Calculated properties

Calculations on RuS2 (space group Pnnm) with LDA yield a calculated minimum direct band gap of 1.557 eV. Experiment gives RuS2 (Pa-3) a smallest direct gap of 1.85 eV. With r2SCAN, we obtain for cassiterite (SnO2) a direction-averaged optical dielectric constant of 4.117 and a zero-frequency electronic refractive index (directional average) of 2.029. When SnO2 (P42/mnm) is measured, the electronic permittivity is 4.05 (average over crystal directions) and the refractive index is 2 (at 589 nm). With r²SCAN+D3(BJ), we obtain for scheelite-type YVO4 (-3% biaxial strain in the (100) plane) (remark: without LO-TO splitting) a highest-frequency Γ mode without LO–TO splitting of 879 cm^-1. When unstrained YVO4 (I41/a) is measured, the highest zone-centre phonon is 829 cm⁻¹ (Raman). Calculations on Pb3ZnSn2S6 (space group C2/m) with r2SCAN (remark: doubtful: it includes the strain energy of another functional's geometry) yield a ΔHf of -0.57 eV atom⁻¹. Calculations on Cs2PbBr3I (space group I4mm) with r2SCAN yield an electron effective mass of 0.28 m_0. With PBEsol, we obtain for RuCuGaAl (space group F-43m) an elastic constant C44 of 97.33 GPa, a polarization-averaged intraband plasma energy of 6.443 eV, a direction-averaged ρλ of 8.765 10⁻¹⁶ Ω m² and a Poisson's ratio (Voigt–Reuss–Hill average) of 0.401. With HSE06, we obtain for Gd3RbTl2S6 (space group C2/m) a calculated bandgap of 2.42 eV. With BEEF-vdW, we obtain for KB3S5 (space group P1) a ΔHf of -0.71 eV atom⁻¹. With r2SCAN, we obtain for Mo3Ge2Sn (space group P3m1) a ΔHf of 0.61 eV atom⁻¹. Calculations on L10 TaIr with LDA yield a B0 of 323 GPa. Calculations on YPd2Al (space group P63/mmc) (at 9 GPa) with HSE06 yield a mean atomic volume of 17.5 A^3/atom. Calculations on LaRhNiZn (space group R3m) with HSE03 yield an electronic DOS in a window of about ±0.2 eV centered on the Fermi energy of 0.482 states/eV per atom and an average Fermi velocity of 4.910 10⁵ m/s.